First-principles data

* hexagonal K3B2V3O12 [P-62m, No. 189]: PBE+U lattice constant a 8.616 angstrom, c-axis lattice parameter 3.736 angstrom
* orthorhombic Mn2PtNi5 [Cmmm, No. 65], uniaxial [100] strain of +1%: PBEsol lattice constant a 7.235 angstrom, lattice constant b 7.166 angstrom, c-axis lattice parameter 3.546 angstrom, ρ 10.81 g/cm³, ⟨d_NN⟩ 2.492 angstrom, minimum first-shell coordination distance d_min of Ni 2.466 angstrom
* tetragonal HfTiSi2O8 [I-4m2, No. 119]: PBE lattice constant a 6.501 angstrom, c-axis lattice parameter 5.964 angstrom, ρ 5.409 g/cm³, ⟨d_NN⟩ 1.710 angstrom, minimum first-shell coordination distance d_min of Hf 2.092 angstrom, distance from Hf to its farthest first-shell neighbor 2.266 angstrom
* orthorhombic Fe3Co [Cmmm, No. 65]: LDA lattice constant a 2.742 angstrom, lattice constant b 3.899 angstrom, c-axis lattice parameter 7.797 angstrom, ρ 9.022 g/cm³, ⟨d_NN⟩ 2.381 angstrom, minimum first-shell coordination distance d_min of Co 2.380 angstrom
* tetragonal MgAs2O6 [P4_2/mnm, No. 136]: PBEsol lattice constant a 4.455 angstrom, c-axis lattice parameter 8.661 angstrom, ρ 5.220 g/cm³, ⟨d_NN⟩ 1.867 angstrom
* monoclinic HfSnS4 [P2/m, No. 10], (100)-plane biaxial strain: -1.5%: PBE+D3(BJ) lattice constant a 5.848 angstrom, lattice constant b 3.570 angstrom, c-axis lattice parameter 6.263 angstrom, ρ 5.405 g/cm³, ⟨d_NN⟩ 2.535 angstrom, minimum first-shell coordination distance d_min of S 2.527 angstrom
* grattarolaite (Fe3PO7) [R3m, No. 160]: PBE (remark: not the ground state) lattice constant a 8.157 angstrom, c-axis lattice parameter 6.981 angstrom, ρ 3.845 g/cm³, ⟨d_NN⟩ 1.755 angstrom; vs measured: a = 8.006, c = 6.863 Å (rhombohedral, hexagonal setting, 300 K, powder X-ray diffraction), density = 4.06 g/cm³ (single crystal, 298 K, X-ray diffraction)
* LiAg2Ge [Fm-3m]: PBEsol lattice constant a 6.300 angstrom, ρ 7.843 g/cm³, ⟨d_NN⟩ 2.728 angstrom; vs measured: a = 6.326 Å (diffraction)
* V2RuCoSi2 [R-3m], -0.5% biaxial strain in the (0001) plane: PBEsol lattice constant a 3.751 angstrom, c-axis lattice parameter 20.95 angstrom, ρ 6.205 g/cm³, ⟨d_NN⟩ 2.381 angstrom, minimum first-shell coordination distance d_min of Ru 2.432 angstrom, distance from Ru to its farthest first-shell neighbor 2.553 angstrom
* tetragonal ordered Al0.75Ga0.25S [I422, No. 97], external pressure of 3 GPa: PBEsol lattice constant a 7.145 angstrom, c-axis lattice parameter 5.755 angstrom, ρ 3.153 g/cm³, ⟨d_NN⟩ 2.410 angstrom, average distance from the S site to its 2 nearest neighbors 2.254 angstrom
* CaCu5-type LaCo5, (11-20)-plane biaxial strain: +1.2%: PBEsol lattice constant a 4.952 angstrom, c-axis lattice parameter 3.972 angstrom, ρ 8.659 g/cm³, ⟨d_NN⟩ 2.492 angstrom, minimum first-shell coordination distance d_min of Co 2.416 angstrom, distance from Co to its farthest first-shell neighbor 2.494 angstrom; vs measured: unstrained LaCo5 (P6/mmm): a = 5.11, c = 3.97 Å, density = 8.03 g/cm³ (X-ray density)
* tetragonal Ba4BiSb [I4mm, No. 107]: PBE lattice constant a 5.331 angstrom, c-axis lattice parameter 19.17 angstrom, ρ 5.363 g/cm³, ⟨d_NN⟩ 3.603 angstrom, minimum first-shell coordination distance d_min of Sb 3.560 angstrom, distance from Sb to its farthest first-shell neighbor 3.870 angstrom
* cubic perovskite magnesium titanate, external pressure of 8 GPa: r2SCAN lattice constant a 3.763 angstrom, ρ 3.745 g/cm³, ⟨d_NN⟩ 2.037 angstrom, average distance from the Mg site to its 12 nearest neighbors 2.661 angstrom; vs measured: MgTiO3 (geikielite, rhombohedral, R-3) at ambient pressure: density = 3.896 g/cm³ (X-ray)
* orthorhombic W3Hf5Si6Ge2 [Pmm2, No. 25]: PBEsol lattice constant a 3.210 angstrom, lattice constant b 8.104 angstrom, c-axis lattice parameter 10.14 angstrom, ρ 11.07 g/cm³, ⟨d_NN⟩ 2.636 angstrom, minimum first-shell coordination distance d_min of Ge 2.598 angstrom
* trigonal Ge2InSbTe5 [P3m1, No. 156], uniaxial [1-100] strain of +1.5%: rVV10 lattice constant a 4.359 angstrom, c-axis lattice parameter 17.47 angstrom, ρ 5.945 g/cm³, ⟨d_NN⟩ 2.965 angstrom, minimum first-shell coordination distance d_min of Sb 3.049 angstrom, distance from Sb to its farthest first-shell neighbor 3.227 angstrom; vs measured: unstrained Ge2InSbTe5 (trigonal, P-3m1): density = 6.4356 g/cm³ (X-ray density from lattice parameters)
* hexagonal lead telluride (PbTe) [P6_3/mmc, No. 194], (0001)-plane biaxial strain: -3%: PBE lattice constant a 4.433 angstrom, c-axis lattice parameter 8.175 angstrom, ρ 7.993 g/cm³, ⟨d_NN⟩ 3.275 angstrom, minimum first-shell coordination distance d_min of Pb 3.275 angstrom, distance from Pb to its farthest first-shell neighbor 3.275 angstrom; vs measured: unstrained PbTe (Fm-3m): density = 8.16 g/cm³ (given as specific gravity)
* Cs3RbFeO3 [P-1]: PBE+U lattice constant a 7.110 angstrom, lattice constant b 7.112 angstrom, c-axis lattice parameter 10.10 angstrom
* trigonal YAl5N6 [P3m1, No. 156], (11-20)-plane biaxial strain: +1.5%: PBE lattice constant a 3.251 angstrom, c-axis lattice parameter 15.97 angstrom, ρ 3.539 g/cm³, ⟨d_NN⟩ 1.950 angstrom, minimum first-shell coordination distance d_min of Y 2.129 angstrom, distance from Y to its farthest first-shell neighbor 2.386 angstrom
* MgPb2S2Se [Immm], -1.2% biaxial strain in the (001) plane: PBE lattice constant a 4.021 angstrom, lattice constant b 5.818 angstrom, c-axis lattice parameter 12.61 angstrom, ρ 6.551 g/cm³, ⟨d_NN⟩ 2.804 angstrom, minimum first-shell coordination distance d_min of Mg 2.679 angstrom
* cubic magnesium plumbide (Mg2Pb) [Fm-3m, No. 225]: PBEsol lattice constant a 6.828 angstrom, ρ 5.338 g/cm³, ⟨d_NN⟩ 2.957 angstrom; vs measured: a = 6.85 Å (antifluorite), density = 5.1 g/cm³ (antifluorite)
* monoclinic AlIn2Ga3N6 [Cm, No. 8], uniaxial [100] strain of +1.5%: PBE lattice constant a 5.839 angstrom, lattice constant b 9.923 angstrom, c-axis lattice parameter 5.391 angstrom, ρ 5.846 g/cm³, ⟨d_NN⟩ 1.971 angstrom, minimum first-shell coordination distance d_min of Ga 1.934 angstrom
* monoclinic AuAg2Cu2In7 [P2, No. 3], (001)-plane biaxial strain: -2%: r2SCAN lattice constant a 5.268 angstrom, lattice constant b 9.415 angstrom, c-axis lattice parameter 5.794 angstrom, ρ 9.143 g/cm³, ⟨d_NN⟩ 2.764 angstrom, minimum first-shell coordination distance d_min of Au 2.851 angstrom
* rhombohedral CdHgZr2S6 [R32, No. 155], (0001)-plane biaxial strain: +1.6%: PBEsol lattice constant a 6.713 angstrom, c-axis lattice parameter 17.13 angstrom, ρ 5.125 g/cm³, ⟨d_NN⟩ 2.507 angstrom, minimum first-shell coordination distance d_min of Cd 2.496 angstrom, distance from Cd to its farthest first-shell neighbor 2.496 angstrom
* trigonal GST-147: rVV10 lattice constant a 4.378 angstrom, c-axis lattice parameter 23.95 angstrom, ρ 6.069 g/cm³, ⟨d_NN⟩ 3.072 angstrom; vs measured: a = 4.21, c = 23.65 Å (hexagonal), density = 6.503 g/cm³ (trigonal, calculated from lattice parameters)